PBE run on TaPd5 (space group F-43m) finished: calculated bandgap = 0.00 eV
SCAN run on praseodymium cuprate (Pr2CuO4) (space group I4/mmm) finished: calculated bandgap = 0.00 eV
HSEsol run on GeTiO3 (space group R-3), (0001) plane strained biaxially by -1% finished: calculated bandgap = 1.99 eV
HSE06@PBE run on ilmenite-type lithium metatantalate finished: calculated bandgap = 6.30 eV; vs measured: LiTaO3 (R3c): band gap = 4.7 eV
PBEsol run on GeSiO4 (space group Cmmm), +2% biaxial strain in the (001) plane finished: calculated bandgap = 2.80 eV
HSE06 run on Pb2TiSnO6 (space group P4/mmm) finished: calculated bandgap = 3.07 eV
HSE06@PBE run on GaB3N2As2 (space group Pmm2) finished: calculated bandgap = 0.75 eV
HSE06@PBE run on Mg3ZnO4 (space group Pmm2) finished: calculated bandgap = 3.66 eV
PBEsol run on zinc monoxide (ZnO) (space group F-43m) finished: calculated bandgap = 0.55 eV; vs measured: band gap = 3.27 eV (zinc blende)
rev-vdW-DF2 run on Pb3Si5 (space group P3m1), strained +3% in shear between [11-20] and [1-100] finished: calculated bandgap = 0.00 eV
rVV10 run on SnSSe (space group P3m1), same cell size and shape as GeSSe finished: calculated bandgap = 0.23 eV; vs measured: SnSSe (alloy, P-3m1): band gap = 1.59 eV (nanostructure, diffuse reflectance)
r2SCAN run on Hf3C2N (space group C2/m), (010) plane strained biaxially by +2.25% finished: calculated bandgap = 0.00 eV
mBJ run on rhombohedral barium metatitanate finished: calculated bandgap = 3.15 eV; vs measured: BaTiO3 (tetragonal, P4mm): band gap = 3.3 eV
HSE06 run on PbS (space group Fm-3m), on the lattice of PbSe finished: calculated bandgap = 1.21 eV; vs measured: unstrained PbS (Fm-3m): band gap = 0.41 eV (bulk)
GLLB-SC run on CuGaSSe (space group Cc), at 8 GPa finished: calculated bandgap = 2.12 eV; vs measured: CuGaSSe (I-42d) at ambient pressure: optical gap = 1.92 eV (temperature not clearly stated, probably 77 K, absorption)
HSE06@PBE run on BaSnHf2O6 (space group Pmm2) finished: calculated bandgap = 4.21 eV
PBE+D3(BJ) run on AlGaPAs (space group Pmc21) finished: calculated bandgap = 1.16 eV
PBE run on Mo2SeTe3 (space group P3m1) finished: calculated bandgap = 0.59 eV
revPBE run on Sn2GeC (space group P-4m2), (001) plane strained biaxially by -1% finished: calculated bandgap = 0.00 eV
PBEsol run on LiCNi3 (space group Pm-3m) finished: calculated bandgap = 0.00 eV
LAK run on PtCoSi (space group F-43m) finished: calculated bandgap = 0.00 eV
PBEsol run on Ge3Sb2S3Te3 (space group Cm), -1.5% biaxial strain in the (100) plane (remark: doubtful: the gap is so narrow that the bands may be crossed or inverted) finished: calculated bandgap = 0.06 eV
AM05 run on Cd2SnSiO6 (space group R3), (10-10) plane strained biaxially by -3.6% finished: calculated bandgap = 1.73 eV
HSEsol run on W2Se3Te (space group Imm2), Imm2 ordered phase, 36% dissimilar pairs finished: calculated bandgap = 1.28 eV